Simulation summary

## TiMoN [P3m1]
PET-OMat-S (machine-learned potential) results
elastic constant C44: 70.55 GPa
Poisson's ratio (Hill average): 0.300
longitudinal speed of sound in a polycrystal: 7.130 km/s
transverse speed of sound in a polycrystal: 3.808 km/s
elastic Debye temperature: 548.7 K

## hexagonal-diamond Ge [P63/mmc]
DFT-PBEsol results
elastic constant C44: 37.68 GPa
Poisson's ratio (Hill average): 0.217
Vickers hardness (empirical estimate): 6.969 GPa
longitudinal speed of sound in a polycrystal: 4.907 km/s
transverse speed of sound in a polycrystal: 2.951 km/s
elastic Debye temperature: 342.9 K
lab value: Ge (Fd-3m): Poisson's ratio = 0.27 (298 K), Knoop hardness = 7.65 GPa, longitudinal speed of sound = 5.32 km/s, Debye temperature = 374 K; Ge (cubic, Fd-3m): transverse speed of sound = 3.207 km/s (0 K)

## HgCdTe2 [P-4m2]
PET-OMAD-S (machine-learned potential) results
elastic constant C44: 17.17 GPa
Poisson's ratio (Hill average): 0.370
longitudinal speed of sound in a polycrystal: 2.806 km/s
transverse speed of sound in a polycrystal: 1.274 km/s
elastic Debye temperature: 131.5 K

## potassium scandium oxide (KScO2) [R-3m]
PET-OMAD-S (machine-learned potential) results
elastic constant C44: 45.57 GPa
Poisson's ratio (Hill average): 0.241
longitudinal speed of sound in a polycrystal: 7.223 km/s
transverse speed of sound in a polycrystal: 4.222 km/s
elastic Debye temperature: 586.4 K

## HfTaNbN3 [I4mm]
PET-MAD-S 1.6 (machine-learned potential) results
elastic constant C44: 85.19 GPa
Poisson's ratio (Hill average): 0.288
longitudinal speed of sound in a polycrystal: 5.792 km/s
transverse speed of sound in a polycrystal: 3.162 km/s
elastic Debye temperature: 470.4 K

## Ag2CuIn [P-6m2]
PET-OMAD-S (machine-learned potential) results
elastic constant C44: 41.49 GPa
Poisson's ratio (Hill average): 0.348
longitudinal speed of sound in a polycrystal: 3.776 km/s
transverse speed of sound in a polycrystal: 1.825 km/s
elastic Debye temperature: 237.6 K

## rock-salt YSe
DFT-r2SCAN results
elastic constant C44: 16.37 GPa
Drude plasma energy (mean over directions): 6.458 eV
resistivity times mean free path, ρλ (mean over directions): 10.74 10⁻¹⁶ Ω m²
Poisson's ratio (Hill average): 0.317
longitudinal speed of sound in a polycrystal: 4.749 km/s
transverse speed of sound in a polycrystal: 2.460 km/s

## AlB2P3 [I-4m2]
PET-MAD-S 1.6 (machine-learned potential) results
elastic constant C44: 112.3 GPa
Poisson's ratio (Hill average): 0.198
Vickers hardness (empirical estimate): 14.44 GPa
longitudinal speed of sound in a polycrystal: 9.614 km/s
transverse speed of sound in a polycrystal: 5.898 km/s
elastic Debye temperature: 799.5 K

## scandium germanide (Sc2Ge) [P63/mmc]
PET-OMAD-S (machine-learned potential) results
elastic constant C44: 51.87 GPa
Poisson's ratio (Hill average): 0.270
longitudinal speed of sound in a polycrystal: 5.363 km/s
transverse speed of sound in a polycrystal: 3.013 km/s
elastic Debye temperature: 375.3 K

## Cu [Fm-3m]
DFT-PBE results
elastic constant C44: 77.26 GPa
Poisson's ratio (Hill average): 0.340
longitudinal speed of sound in a polycrystal: 4.831 km/s
transverse speed of sound in a polycrystal: 2.380 km/s
elastic Debye temperature: 347.6 K
lab value: C44 = 75.3 GPa, Poisson's ratio = 0.343 (rolled), longitudinal speed of sound = 4760 m/s (fcc), transverse speed of sound = 2250 m/s (polycrystal, ultrasonic), Debye temperature = 315 K (fcc, 298 K)

## LiRhAl2 intermetallic [Fm-3m]
DFT-PBEsol results
elastic constant C44: 104.3 GPa
Poisson's ratio (Hill average): 0.285
longitudinal speed of sound in a polycrystal: 6.504 km/s
transverse speed of sound in a polycrystal: 3.565 km/s
elastic Debye temperature: 498.5 K

## hcp Mg [P63/mmc]
PET-MAD-S 1.6 (machine-learned potential) results
elastic constant C44: 20.61 GPa
Poisson's ratio (Hill average): 0.269
longitudinal speed of sound in a polycrystal: 6.062 km/s
transverse speed of sound in a polycrystal: 3.409 km/s
elastic Debye temperature: 398.4 K
lab value: C44 = 16.6 GPa (hcp, single crystal, 298 K), Poisson's ratio = 0.291 (A3, 298 K), longitudinal speed of sound = 5.77 km/s (polycrystal, 295 K), transverse speed of sound = 3.1 km/s (293 K), Debye temperature = 410 K (calorimetric, from low-temperature heat capacity)

## ordered In0.5Ga0.5As0.5P1.5 [P3m1]
GFN1-xTB (tight binding) results
elastic constant C44: 32.62 GPa
Poisson's ratio (Hill average): 0.386
longitudinal speed of sound in a polycrystal: 4.366 km/s
transverse speed of sound in a polycrystal: 1.884 km/s
elastic Debye temperature: 223.9 K

## Ga2NP [P-4m2]
PET-OMAD-S (machine-learned potential) results
elastic constant C44: 79.04 GPa
Poisson's ratio (Hill average): 0.261
Vickers hardness (empirical estimate): 9.803 GPa
longitudinal speed of sound in a polycrystal: 6.346 km/s
transverse speed of sound in a polycrystal: 3.608 km/s
elastic Debye temperature: 480.5 K

## TaTiAl2 intermetallic [P4/mmm], superlattice period 1 + 1
PET-OMat-S (machine-learned potential) results
elastic constant C44: 113.5 GPa
Poisson's ratio (Hill average): 0.273
longitudinal speed of sound in a polycrystal: 5.574 km/s
transverse speed of sound in a polycrystal: 3.114 km/s
elastic Debye temperature: 405.2 K

## CdCSe3 [R-3c]
SevenNet-l3i5 (machine-learned potential) results
remark: doubtful: it relaxed to a cell whose proportions differ from the given one's by over 8%
elastic constant C44: 3.81 GPa
Poisson's ratio (Hill average): 0.429
longitudinal speed of sound in a polycrystal: 2.853 km/s
transverse speed of sound in a polycrystal: 1.003 km/s
elastic Debye temperature: 116.4 K